DFT results

LiAlSi (P-6m2) by r2SCAN -> atomic volume 16 Å³ per atom [experimental value: LiAlSi (F-43m): volume 17.38 Å³/atom (diffraction)]